Calculated properties

PET-MAD-S 1.6 (machine-learned potential) predicts that Cd$_8$S$_4$SeTe$_3$ [Cm, monoclinic] has a bulk modulus of 48 GPa.
DFT-LDA predicts that the (11$\bar{2}$0) facet of CaMg$_2$AsSb [P3m1, trigonal] (9.0 Å thick) (remark: doubtful: it includes the strain energy of another functional's geometry) has a surface energy of 0.81 J m-2.
DFT (r2SCAN) gives a silver substitutional on rhodium (site 1 of 5) in FeIr$_3$Rh$_{12}$ [P4/mmm, tetragonal] (4.17% Ag substitution) a DOS within ~0.4 eV of E$_F$ of 1.158 states/eV per atom, a spin polarization around the Fermi energy of 1.52 %, a net spin magnetisation per cell of 8.687 μB and a highest spin moment of any atom of 3.441 μB.
DFT-LDA gives a neutral Ru vacancy in SrRuFeGe2 [I-4m2] (25-atom cell) a DOS within ~0.4 eV of E$_F$ of 0.795 states/eV per atom, a spin polarization around the Fermi energy of -44.69 %, a net spin magnetisation per cell of 9.38 μB and a highest spin moment of any atom of 1.968 μB.
DFT (PBEsol) predicts that Cu4CrSe4 [I-42m] has an a-axis lattice constant of 5.488 Å and a c lattice constant of 11.14 Å.
hybrid DFT (HSE06) gives a neutral vacant niobium site (8-fold site) in Nb$_3$Ru$_4$Cu [I4/mmm, tetragonal] (32-atom host supercell) a DOS within ~0.4 eV of E$_F$ of 0.315 states/eV per atom.
DFT-LDA gives a neutral vacant tellurium site (site 4 of 5) in Mo$_3$VS$_3$Te$_5$ [P1, triclinic] (24-atom host supercell) (remark: doubtful: the average over energy may be far from the value at the Fermi level itself, and can even change the other way) a DOS within ~0.4 eV of E$_F$ of 0.299 states/eV per atom.
HSE12 gives Cu2ZnSiS4 [Pmn21] a calculated widest DOS gap near the Fermi level E$_F$ of 3.098 eV and a calculated energy gap between occupied and unoccupied states of 3.098 eV. When it is measured, the band gap is 2.97 eV (wurtz-stannite, 300 K, indirect).
DFT (r2SCAN) gives a magnesium substitutional on indium (site 1 of 2) in Sc$_{12}$TiIn$_3$ [P4/mmm, tetragonal] (1-in-6 replacement) an energy of substitution of 1.44 eV.
sX-LDA gives β-As2Te3 [R-3m] a calculated widest DOS gap near the Fermi level E$_F$ of 0.340 eV and a calculated energy gap between occupied and unoccupied states of 0.340 eV. Experiment gives As2Te3 (alpha, monoclinic, C2/m) a band gap of 0.46 eV.
vdW-DF2 predicts that a neutral vacant oxygen site (site 2 of 4) in Mn$_2$CuAs$_2$O$_8$ [P$\bar{1}$, triclinic] (26-atom supercell, referenced to the pure elements) (remark: doubtful: it includes the strain energy of another functional's geometry) has a formation energy E$_f$ of 1.73 eV.
DFT (r2SCAN) predicts that a neutral cobalt antisite on the platinum site (next to 6 Co, 2 Pt and 4 Ta) in TiTaCo$_4$Pt$_2$ [Pmm2, orthorhombic] (32-atom host supercell) (remark: doubtful) has an average outward displacement of the defect's nearest neighbors of -0.053 Å and a greatest distance moved by any host atom of 0.089 Å.
DFT (r2SCAN) gives the (11$\bar{2}$0) facet of Mg$_2$Cd$_2$S$_3$Te [P3m1, trigonal] (10.5 Å thick) an E$_{vac}$ − E$_{VBM}$ of 5.51 eV.
DFT (r2SCAN) predicts that Ti$_2$Ru [P4/mmm, tetragonal] has an a-axis lattice constant of 3.070 Å and a c lattice constant of 9.756 Å.
r²SCAN+D3(BJ)-ATM gives a chlorine substitutional on sulfur (site 4 of 4) in Cd$_4$HgS$_4$Se [P1, triclinic] (1-in-16 replacement) (remark: doubtful: it includes the strain energy of another functional's geometry) an energy of substitution of 0.18 eV.
DFT (r2SCAN) gives the (100) surface of KRh2P2 [I4/mmm] (3.9 Å film) a work function φ of 4.32 eV.
DFT (PBEsol) predicts that a neutral Sb vacancy in Au5SiSb [P4/mmm] (28-atom cell, from the pure elements) (remark: doubtful) has a formation energy E$_f$ of 0.66 eV.
DFT (PBEsol) predicts that a neutral arsenic self-interstitial in Al$_6$P$_4$AsSb [Pm, monoclinic] (48-atom host supercell) (remark: doubtful) has a net spin magnetisation per cell of 0.216 μB and a highest spin moment of any atom of 0.036 μB.
hybrid DFT (HSE06) gives RbTl$_2$F$_7$ [Cmmm, orthorhombic] a calculated direct band gap of 4.043 eV.
DFT (r2SCAN) predicts that YScTi$_2$O$_7$ [C2, monoclinic] has an a-axis lattice constant of 6.554 Å, a length of lattice vector b of 9.130 Å, a c lattice constant of 5.197 Å and a ∠(a, c) of the conventional cell of 100.3 degrees.
r²SCAN+D3(BJ)-ATM gives Al$_5$GaP$_5$As [P1, triclinic] a formation energy per atom of -0.67 eV per atom.
hybrid DFT (HSE06) gives a tungsten substitutional on titanium in TiPd$_2$Au$_4$ [C2/m, monoclinic] (1-in-4 replacement) a DOS within ~0.4 eV of E$_F$ of 0.316 states/eV per atom.
r²SCAN+SOC predicts that the (10-10) face of MgLaAu4Zn2 [R-3m, No. 166] (3.9 Å thick film) has a work function φ of 4.07 eV.
r²SCAN+D4 predicts that the (0 0 1) facet of BaZnCl$_4$ [Pbcn, orthorhombic] (10.2 Å thick) has an E$_{vac}$ − E$_{VBM}$ of 8.06 eV.